Simulation summary

[r2SCAN+rVV10] AsNSr3 in Pnma, orthorhombic: V/N = 26.0 Å³ per atom
[r2SCAN+rVV10] MgPdF6 (magnesium palladium fluoride) in P-1, triclinic: V/N = 12.2 Å³ per atom [expt.: MgPdF6 (R-3): volume = 12.06 Å³/atom (diffraction)]
[r2SCAN meta-GGA] K5Ag3O4 (potassium silver oxide) in Fmm2, orthorhombic: V/N = 23.3 Å³ per atom
[r2SCAN+U] K2MoF6 (potassium molybdenum fluoride) in C2/m, monoclinic: V/N = 18.8 Å³ per atom
[PBE+U] MgFe2Cr3O8 (magnesium iron chromium oxide) in R-3m, rhombohedral: V/N = 10.8 Å³ per atom
[r2SCAN+U+rVV10] TiCl3 in Cc: V/N = 23.3 Å³ per atom [expt.: TiCl3 (R-3): volume = 24.04 Å³/atom (diffraction)]
[DFT (PBE)] cubic Ba2CaO6W: V/N = 15.2 Å³ per atom [expt.: Ba2CaO6W (I4/m): volume = 14.81 Å³/atom (diffraction)]
[r2SCAN meta-GGA] CaMg5N4 (calcium magnesium nitride) in R3m, rhombohedral: V/N = 12.9 Å³ per atom
[r2SCAN+U] CoSbO4 in I41md: V/N = 10.8 Å³ per atom
[r2SCAN meta-GGA] intermetallic CaPtZn in F-43m, cubic: V/N = 22.3 Å³ per atom
[r2SCAN+rVV10] CsAuSe3 (cesium gold selenide) in C2/c, monoclinic: V/N = 31.2 Å³ per atom [expt.: volume = 31.67 Å³/atom (diffraction)]
[r2SCAN meta-GGA] intermetallic ScMnNi4 in F-43m, cubic: V/N = 12.7 Å³ per atom